Computed values

tetragonal MgCd₂Zn₂Te₅ (I4̄m2) by HISS => theoretical VBM–CBM gap 2.4 eV
trigonal SiP (P3̄m1) by rMGGAC => theoretical VBM–CBM gap 0.9 eV [expt.: SiP (Cmc21): band gap 1.71 eV]